## CsK3Se6 in Cm
PBE+SOC results
calculated Eg (direct): 0.914 eV

## WMoSe4, sheet
r²SCAN results
calculated Eg (direct): 1.665 eV

## Pb2ZrTiO6 in P4mm
GGA-PBEsol results
calculated Eg (direct): 2.796 eV

## Li3As in P63/mmc, on the lattice of Li3Sb
HSE06@PBE results
calculated Eg (direct): 1.630 eV

## SrTiO3 in P4mm
HSE results
calculated Eg (direct): 3.776 eV
expt.: SrTiO3 (perovskite, Pm-3m): smallest direct gap 3.75 eV (ellipsometry)

## Al2PAs in R3m
r2SCAN+D4 results
calculated Eg (direct): 2.620 eV

## GaN in P-6m2
GW (G₀W₀@PBE) results
calculated Eg (direct): 2.737 eV
expt.: GaN (wurtzite, P63mc): band gap 3.4 eV (at Γ)

## PbZn4Se5 in Imm2
HSE06@PBE results
calculated Eg (direct): 2.020 eV